W3MoS8 in P-6m2, ε_[1-100] = +1%, uniaxial | CHGNet 0.3.0+D3(BJ) (machine-learned potential) | V/N 18 Å^3/atom
HfZrTiN3 in P3m1 | PET-OMAD-S (machine-learned potential) | V/N 11 Å^3/atom
LiLaVO4 in P4/nmm, opposite spins on successive (100) layers | PBE | V/N 12 Å^3/atom
NiCu4 in R-3m, ε_[0001] = -1.2%, uniaxial | MEAM (force field) | V/N 12 Å^3/atom
Na2Mn3GaO8 in C2/c | PBE+U | V/N 12 Å^3/atom
FeCo3 in C2/m | PET-OMat-S (machine-learned potential) | V/N 11 Å^3/atom
Cs2RbSn3I9 in P-3m1 | PET-OMAD-S (machine-learned potential) | V/N 46 Å^3/atom
InGaN2 in R3m | PBE+D3(BJ) | V/N 14 Å^3/atom
Ba2FeNbO6 in P4/mmm | MACE-MPA-0 (machine-learned potential) (remark: not the ground state) | V/N 14 Å^3/atom
2H-CuInO2 in P63/mmc | r2SCAN+D4 | V/N 14 Å^3/atom [measured: CuInO2 (R-3m): volume = 13.60 Å³/atom (diffraction)]
lonsdaleite silicon | SevenNet-l3i5 (machine-learned potential) | V/N 20 Å^3/atom [measured: Si (Fd-3m): volume = 20.02 Å³/atom (298 K, diffraction)]
SnGeSeTe in Pmc2_1, under biaxial strain of +2% in the (100) plane | rev-vdW-DF2 | V/N 29 Å^3/atom
magnesium oxide (MgO) in P4_2/mnm | PET-MAD-S 1.6 (machine-learned potential) | V/N 12 Å^3/atom [measured: MgO (Fm-3m): volume = 9.28 Å³/atom (77 K, diffraction)]
lanthanum yttrium oxide (LaYO3) in P3m1 | PBE | V/N 15 Å^3/atom
BaCu2O2 in I4_1/amd | PBE | V/N 17 Å^3/atom [measured: volume = 16.48 Å³/atom (diffraction)]
IrNiSi2 in Pmm2, -1% biaxial strain in the (001) plane | PBEsol | V/N 12 Å^3/atom
ScInO2Se in P2/m, P = 10 GPa | AM05 | V/N 15 Å^3/atom
TiVO4 in Pmn2_1 | PBE | V/N 10 Å^3/atom
LuCu5 in F-43m, -1% biaxial strain in the (001) plane | PET-OMAD-S (machine-learned potential) | V/N 13 Å^3/atom
In6PAs2Sb3 in Cm | r²SCAN | V/N 26 Å^3/atom
PtOTe in P3m1 | LDA | V/N 16 Å^3/atom
Co4Ni3Cu in Pmmm, P = 2 GPa | LDA | V/N 10 Å^3/atom
TiGe in P63/mmc | PET-MAD-S 1.6 (machine-learned potential) | V/N 22 Å^3/atom
InGaAl2O6 in Cm, under biaxial strain of +3% in the (100) plane | PBE | V/N 11 Å^3/atom
PbCdSSe in Pmm2 | PET-OMat-S (machine-learned potential) | V/N 33 Å^3/atom
Ag5NiSn2 in Pmm2, P = 6 GPa | vdW-DF2 | V/N 19 Å^3/atom
Mg2SnGeN4 in Pc | PBEsol | V/N 13 Å^3/atom
manganese tetraboride (MnB4) in Immm, FM | PBEsol | V/N 7 Å^3/atom [measured: MnB4 (C2/m): volume = 7.33 Å³/atom (diffraction)]
Pb2STe in P4/mmm | PET-MAD-S 1.6 (machine-learned potential) | V/N 31 Å^3/atom
chalcopyrite zinc tin arsenide in I-42d | PET-MAD-S 1.6 (machine-learned potential) | V/N 25 Å^3/atom [measured: volume = 25.04 Å³/atom (diffraction)]
WMo in Cmmm, under biaxial strain of -3% in the (100) plane | EAM (force field) | V/N 15 Å^3/atom
Nb2MoO6 in P4_2/mnm | PET-OMat-S (machine-learned potential) (remark: doubtful: it relaxed to a cell whose proportions differ from the given one's by over 8%) | V/N 12 Å^3/atom